rhombohedral NaNCO [R3m], external pressure of 5 GPa | SCAN | volume: 12.0 Å³ per atom; vs expt.: NaNCO (R3m) at ambient pressure: volume 13.93 Å³/atom (diffraction)